Calculated properties

## NbLaCa2O6 in Fm-3m
PBE results
remark: doubtful
directionally averaged hole effective mass (harmonic mean): 3.567 mₑ

## ordered Si0.5Sn0.5 in I-4m2, under an applied pressure of 6 GPa
PBEsol results
average volume per atom: 19.6 Å^3/atom

## TiS3 (titanium trisulfide) in P21/m, (001) biaxial strain, ε = +1.5%
GW (G0W0@PBE) results
theoretical band gap: 1.01 eV
expt.: unstrained TiS3 (P21/m): band gap = 1.3 eV

## Ga3In3S2Se4, free-standing 2D crystal
HSE06@PBE results
remark: doubtful
ionization energy: 6.50 eV

## ZrGeO4 in R-3m
PBEsol results
me*: 0.47 mₑ

## SnCoMn in P63/mmc
PBEsol results
net spin moment: 1.13 μ_B/atom
expt.: saturation moment per atom = 0.7 μB (Ni2In type)

## Rb4VS4 in P-43m, -1% biaxial strain in the (110) plane
PBE results
net spin moment: 0.11 μ_B/atom

## ordered Hg0.5Cd0.5S0.5Te0.5 in P3m1, ε_[11-20] = +0.75%, uniaxial
PBEsol results
⟨ε⊥⟩: -0.277 %

## Al2NbTi in P3m1
PET-MAD-S 1.6 (machine-learned potential) results
remark: without LO-TO splitting
ω_max(Γ): 375 1/cm

## BiBaO2Cl in Cmcm
HSEsol results
theoretical minimum vertical band gap: 4.346 eV
expt.: band gap = 3.71 eV (powder, UV-vis diffuse reflectance)

## SnCdO2 in P4/nmm, under an applied pressure of 2 GPa
LDA results
me*: 0.62 mₑ

## Sn5CuO6 in P4mm
vdW-DF-C09 results
density of states within about 0.4 eV of the Fermi energy: 0.150 states/eV per atom

## VTeF2 in P4/mmm, cell parameters taken from TaTeF2
LDA+U results
density of states within about 0.2 eV of the Fermi energy: 0.462 states/eV per atom
mean Fermi speed: 3.706 10⁵ m/s
spin polarization ratio near the Fermi energy: 5.45 %
largest atomic spin magnetic moment: 1.853 Bohr magnetons

## In2Ga2AlSb5 in C222
PET-OMAD-S (machine-learned potential) results
G_Hill: 23.18 GPa
Hill-averaged Young's modulus: 59.17 GPa
highest zone-center phonon frequency of the computed cell: 301.0 1/cm
energy per atom referenced to the C2 atomic arrangement: 0.344 meV/atom
Hill-averaged Poisson ratio: 0.276
calculated Vickers hardness (empirical relation): 3.501 GPa

## brownmillerite In2Sr2O5 in Ima2
PBE results
remark: doubtful
directionally averaged hole effective mass (harmonic mean): 0.789 mₑ

## Bi2Tl in P6/mmm
PBE results
remark: without LO-TO splitting
ω_max(Γ): 71 1/cm

## 2H-silicon carbide, wurtzite input cell
GW (G0W0@PBE) results
theoretical minimum vertical band gap: 4.978 eV
expt.: SiC (cubic, F-43m): smallest direct gap = 6.0 eV (300 K)

## ordered In0.75Ga0.25N in Pm, ε_[010] = +3%, uniaxial
r2SCAN results
lattice parameter along the a axis: 5.554 Å
b lattice parameter: 3.550 Å
lattice constant c: 5.936 Å
crystallographic density Dx: 6.672 g/cm^3
mean nearest-neighbor separation: 2.059 Å
minimum distance from Ga to its nearest neighbors: 1.946 Å

## ordered W0.8Mo0.2N in P-6m2, (0001) biaxial strain, ε = +1.6%
PBEsol results
density of states within about 0.2 eV of the Fermi energy: 0.547 states/eV per atom
mean biaxial stress (tension positive): 9.802 GPa

## Cd3HgS2Se2 in P3m1
HSE06 results
theoretical band gap: 0.94 eV

## delafossite PdCoO2 in R-3m, -4.5% uniaxial strain along [1-100], other dimensions held
PBE results
remark: doubtful
density of states within about 0.2 eV of the Fermi energy: 0.175 states/eV per atom

## GeSi5 in C2/m, -1.5% uniaxial strain along [010]
GFN1-xTB (tight binding) results
average volume per atom: 22.2 Å^3/atom

## body-centered cubic sodium
PBE results
K0: 8 GPa
expt.: bulk modulus = 6.8 GPa (isothermal)

## Sn2HfBa3O9 in P4/mmm
r2SCAN results
me*: 0.28 mₑ

## ZnCd2CaO4 in Cm
PBEsol results
me*: 0.16 mₑ

## Zr6Al2CO in C2/m
PBEsol results
lattice parameter along the a axis: 11.40 Å
b lattice parameter: 3.370 Å
lattice constant c: 8.985 Å
crystallographic density Dx: 6.056 g/cm^3
mean nearest-neighbor separation: 2.390 Å
∠(a, c) of the conventional cell: 90.47 °

## GeO2 (germanium dioxide) in I-4m2
PBE results
heat of formation: -1.60 eV per atom
expt.: GeO2 (hexagonal, P3121): formation enthalpy = -132.6 kcal/mol, or -1.917 eV/atom

## Al4AsP3 in P-43m
MACE-MPA-0+D3(BJ) (machine-learned potential) results
G_Hill: 42.25 GPa
Hill-averaged Young's modulus: 111.2 GPa
stiffness matrix element C11: 133.4 GPa
stiffness matrix element C12: 83.74 GPa
stiffness matrix element C44: 60.36 GPa
Hill-averaged Poisson ratio: 0.315

## InAlN2 in P3m1, -4.5% uniaxial strain along [0001], other dimensions held
PBEsol results
theoretical band gap: 1.28 eV
expt.: Al0.5In0.5N (alloy, wurtzite, P63mc): optical gap = 2.56 eV (film, sputtered on sapphire, degenerate n-type 10^20-10^21 cm-3, Burstein-Moss shifted)

## Al2MnReGe2 in P-4m2
PBEsol results
crystallographic density Dx: 7.808 g/cm^3
mean nearest-neighbor separation: 2.532 Å
lattice parameter along the a axis: 4.017 Å
lattice constant c: 5.804 Å
average distance from the Ge site to its 10 nearest neighbors: 2.745 Å

## HfSi in Cmmm, on the lattice of TiSi
PET-OMat-S (machine-learned potential) results
remark: without LO-TO splitting
ω_max(Γ): 408 1/cm

## FeAg in P4/mmm
PBEsol results
net spin moment: 1.44 μ_B/atom